Simulation summary

Calculations on InGa₅P₆ (No. 146) with SCAN yield a calculated minimum direct band gap of 1.574 eV.

With HSE06, we obtain for YAgSe2 (P3m1) (on the lattice of YAgS2) a calculated minimum direct band gap of 2.919 eV.

Calculations on SrLiSb (P-6m2) (on the lattice of SrLiBi) with optB88-vdW yield a calculated minimum direct band gap of 0.941 eV.

Calculations on rhombohedral lanthanum aluminate (No. 167) (+2.4% isotropic strain within the (101̄0) plane) with B3LYP yield a calculated minimum direct band gap of 5.667 eV. In experiments on unstrained LaAlO3 (R-3c), the band gap is 5.6 eV (single crystal, optical measurement).

Calculations on Sr3Ca2Bi2O2 (P-4m2) with HSE12s yield a calculated minimum direct band gap of 1.152 eV.

With r2SCAN+D3(BJ), we obtain for CaClI (No. 12) a calculated minimum direct band gap of 4.593 eV.

With optPBE-vdW, we obtain for KLiTe (No. 187) a calculated minimum direct band gap of 2.218 eV.

Calculations on Rb₂AuBi (No. 63) (cell parameters taken from Rb₂AgBi) with DD-PBE0 yield a calculated minimum direct band gap of 1.459 eV.